crystal; space group; method; remark; formation energy [eV/atom]; experiment
TiPdAu; I4mm; SCAN; -; -0.78; -
Ga4P3N; R3m; DFT-PBEsol; -; -0.27; -
CdHfZn; I4mm; DFT-HSE06; -; -0.08; -
BeZn3Te4; P3m1; DFT-r2SCAN; -; -0.51; -
ordered Hf₀.₅Zr₀.₅Ni₂B₂; Cmmm; DFT (LDA); doubtful: it includes the strain energy of another functional's geometry; -0.71; -
Y4AgGa; P4/mmm; MACE-MPA-0 (machine-learned potential); -; -0.30; -
TiV₅C₃; R3; r2SCAN+SOC; -; -0.61; -
AgTl₃P₂Se₂; P4̄m2; DFT (LDA); -; 0.04; -
TiP₂O₆F₂; P3̄; SevenNet-l3i5+D3(BJ) (machine-learned potential); -; -2.60; -
Y₂Fe₂BC; Imma; DFT-PBEsol; -; -0.39; -
Ir₂Ga₃; P3̄m1; LAK; doubtful: it includes the strain energy of another functional's geometry; -0.46; -
YOCl; R-3m; PBEsol+D3(BJ); -; -3.28; YOCl (P4/nmm): formation enthalpy = -1005 kJ/mol (powder, 298 K, solution calorimetry in 4 N HCl)
InSn; Pm3̄m; DFT-HSE06; doubtful: it includes the strain energy of another functional's geometry; 0.10; -
HfCu₃; Pm3̄m; SevenNet-0 (machine-learned potential); -; -0.01; -
CsKGeCl₆; F4̄3m; vdW-DF; -; -1.82; -
ordered Ti₂CGe₀.₅Sn₀.₅; P6̄m2; DFT (LDA); doubtful: it includes the strain energy of another functional's geometry; -0.85; -
FrRbSe₂S₂; C2/m; SG4; -; -0.52; -
ordered SnSe₀.₅Te₀.₅; Pmmn; DFT-r2SCAN; -; -0.26; -
CaRu₂C₂; Fddd; MACE-MPA-0 (machine-learned potential); -; -0.10; -
MgAu₂S₄; I4₁/a; DFT-HSE06; -; -0.41; -
TaNbWMo; F-43m; DFT-r2SCAN; -; -0.11; -
Au₂PtZn₄; R3̄m; DFT (LDA); doubtful: it includes the strain energy of another functional's geometry; -0.22; -
HfZrNbN₃; P6₃mc; DFT-PBEsol; -; -1.67; -
La2ZnNiO6; R-3; DFT-PBEsol; -; -2.34; -